Computed values

SevenNet-l3i5 (machine-learned potential) predicts that CdHgSeTe (P3m1) (-3% biaxial strain in the (0001) plane) has a volume of 32 Å³ per atom.
GGA-PBEsol gives Pt a volume of 15 Å³ per atom. Experimentally, Pt (Fm-3m) has a volume of 15.08 Å³/atom (diffraction).
GGA-PBE gives fluorite-type AuGa₂ a volume of 20 Å³ per atom. In the lab, AuGa2 (Fm-3m) shows a volume of 18.57 Å³/atom (diffraction).
PET-OMat-S (machine-learned potential) predicts that monoclinic ordered In₀.₅Sc₀.₂₅Al₀.₂₅N (#8) (+2% uniaxial strain along [100]) has a volume of 14 Å³ per atom.
LDA predicts that cubic Mn-Au compound MnAu (#221) has a volume of 15 Å³ per atom.
GGA-PBEsol gives rhombohedral ordered Cd₀.₅Zn₀.₅S (#160) a volume of 22 Å³ per atom.
PET-OMat-S+D3(BJ) (machine-learned potential) predicts that Ge3Si3N8 (C2) (+1.2% uniaxial strain along [001]) has a volume of 11 Å³ per atom.
PET-OMat-S (machine-learned potential) gives hexagonal C₂MoSi (#186) (+1% uniaxial strain along [0001]) a volume of 12 Å³ per atom.
GGA-PBEsol gives trigonal Ga₃P₂Sb (#156) (-1% biaxial strain in the (0001) plane) a volume of 22 Å³ per atom.
PET-OMAD-S (machine-learned potential) gives monoclinic copper indium tungsten oxide (CuInW₂O₈) (#15) (+2.4% biaxial strain in the (100) plane) a volume of 12 Å³ per atom. As measured, unstrained CuInW2O8 (C2/c) has a volume of 11.68 Å³/atom (diffraction).
EAM (force field) gives Ni2Cu3 (C2/m) (+2% biaxial strain in the (001) plane) a volume of 12 Å³ per atom.
MACE-MPA-0 (machine-learned potential) gives rhombohedral lead mercury sulfide (PbHgS₂) (#160) a volume of 32 Å³ per atom.
r²SCAN gives B2 AlCo a volume of 11 Å³ per atom.
PET-OMat-S (machine-learned potential) gives monoclinic Ag-Ni-Sn compound Ag₂Ni₃Sn₂ (#12) (-1.5% uniaxial strain along [010]) a volume of 17 Å³ per atom.
rVV10 predicts that trigonal ordered In₀.₂₅Sc₀.₂₅Al₀.₅N (#156) (+2% biaxial strain in the (10-10) plane) has a volume of 13 Å³ per atom.
PET-OMat-S (machine-learned potential) predicts that cubic rubidium niobium oxide (RbNb₂O₆) (#227) has a volume of 17 Å³ per atom.
MACE-MPA-0 (machine-learned potential) gives tetragonal Lu-Mn-Al compound LuMn₄Al₈ (#139) (at 4 GPa) a volume of 14 Å³ per atom.
PET-OMat-S (machine-learned potential) gives trigonal ordered Mg₀.₅Zn₀.₅S₀.₇₅Se₀.₂₅ (#156) a volume of 23 Å³ per atom.
GGA-PBEsol gives γ′-AlNi₃ (#221) (at 12 GPa) a volume of 10 Å³ per atom.
GGA-PBE predicts that orthorhombic samarium manganese cobalt boride (Sm₃Mn₄Co₇B₄) (#65) has a volume of 13 Å³ per atom.
GGA-PBEsol gives Zn2In3AlO8 (R-3m) a volume of 12 Å³ per atom.
GGA-PBE gives hexagonal B₂Mg (at 9 GPa) a volume of 9 Å³ per atom. In experiments on B2Mg (P6/mmm) at ambient pressure, the volume is 9.68 Å³/atom (diffraction).
r²SCAN predicts that metacinnabar (HgS) has a volume of 26 Å³ per atom. In experiments on HgS (F-43m), the volume is 25.05 Å³/atom (diffraction).
PET-OMAD-S (machine-learned potential) predicts that trigonal Hg₃SeTe₅Zn₃ (#156) (+0.5% biaxial strain in the (0001) plane) has a volume of 30 Å³ per atom.
r²SCAN predicts that cubic potassium bismuth hafnium oxide (KBiHf₂O₆) (#225) has a volume of 14 Å³ per atom.
GGA-PBE predicts that Hf3WC4 (R-3m) (-1.2% biaxial strain in the (11-20) plane) has a volume of 12 Å³ per atom.
GGA-PBE predicts that Tl-2201 (Ba₂CuO₆Tl₂) (#139) has a volume of 16 Å³ per atom. In the lab, Ba2CuO6Tl2 (Cmce) shows a volume of 15.87 Å³/atom (diffraction).
PET-OMat-S (machine-learned potential) predicts that Li3Co2NiO6 (C2/m) (-0.8% biaxial strain in the (001) plane) has a volume of 8 Å³ per atom.
GGA-PBEsol predicts that orthorhombic calcium germanide (CaGe₂) (#65) has a volume of 23 Å³ per atom.
GGA-PBE predicts that γ-HTi (#131) (at 2.5 GPa) has a volume of 10 Å³ per atom.
GGA-PBEsol predicts that hexagonal tantalum nitride (Ta₅N₆) (#193) (-2% biaxial strain in the (0001) plane) has a volume of 11 Å³ per atom. Measurements on unstrained Ta5N6 (P63/mcm) find a volume of 10.92 Å³/atom (diffraction).
LDA predicts that hexagonal tungsten sulfide (WS₂) (#194) has a volume of 17 Å³ per atom. In the lab, WS2 (P63/mmc) shows a volume of 17.68 Å³/atom (diffraction).